With PBEsol+DMFT, we obtain for 2H-niobium disulfide (uniaxial strain ∥ [11$\bar{2}$0]: +1%) a maximum dynamically screened moment of a d shell in the paramagnetic state of 0.248 μ_B, a largest instantaneous d-shell magnetic moment of 1.690 μ_B and a quasiparticle mass enhancement of 1.174.

With HSE06+D3(BJ), we obtain for Sn2TeSe6 in P-31m a computed bandgap of 0.4 eV.

With DFT (PBEsol), we obtain for MgHg$_2$ZnTe$_4$ in P$\bar{4}$m2, tetragonal a C$_{13}$ of 35.89 GPa, a C$_{33}$ of 54.06 GPa, a C$_{44}$ of 19.87 GPa, a Poisson's ratio from the Hill-averaged bulk and shear moduli of 0.342, an isotropic aggregate V$_P$ of 3.118 km s⁻¹ and a polycrystalline transverse sound velocity of 1.529 km s⁻¹.

With DFT (PBEsol), we obtain for NaSrCaInBr$_6$ in R3, rhombohedral a K$_0$ of 21 GPa.

Calculations on CdP2 in Pna21 (-0.5% uniaxial strain along [010]) with DFT (r2SCAN) (remark: without LO-TO splitting) yield a top zone-centre optical mode of 464 cm^-1. In experiments on unstrained CdP2 (P43212), the highest zone-centre phonon is 465.7 cm⁻¹ (single crystal, infrared reflectance).

With hybrid DFT (HSE06), we obtain for K$_2$N$_2$Cl in C2/m, monoclinic a DOS near E$_F$ (about ±0.4 eV) of 0.337 states/eV per atom.

With DFT (r2SCAN), we obtain for Rb$_3$NaAuICl$_2$ in Pm, monoclinic (remark: without LO-TO splitting) a top zone-centre optical mode of 151 cm^-1.

With PBEsol+DMFT, we obtain for MgMn2Se2Te in Imm2 (remark: not the ground state) a maximum dynamically screened moment of a d shell in the paramagnetic state of 4.834 μ_B and a largest instantaneous d-shell magnetic moment of 4.851 μ_B.

Calculations on Cu$_2$CdGeSe$_2$Te$_2$ in Fmm2, orthorhombic with MS2 yield a DOS near E$_F$ (about ±0.4 eV) of 0.110 states/eV per atom.

With hybrid DFT (HSE06), we obtain for In$_4$NAs$_2$Bi in R3m, rhombohedral a computed bandgap of 0.0 eV.

Calculations on BaAg2Si2 in I4/mmm (-1% biaxial strain in the (110) plane) with hybrid DFT (HSE06) (remark: without LO-TO splitting) yield a top zone-centre optical mode of 387 cm^-1.

Calculations on MnCoNiCd in F$\bar{4}$3m, cubic with DFT (PBEsol) yield an average volume per atom of 13 Å³/atom.